DFT results

Compound; Symmetry; measured; Functional; Atomic volume [A^3/atom]
B2 ScPt; Pm-3m; volume = 17.45 Å³/atom (diffraction); r2SCAN meta-GGA; 17.7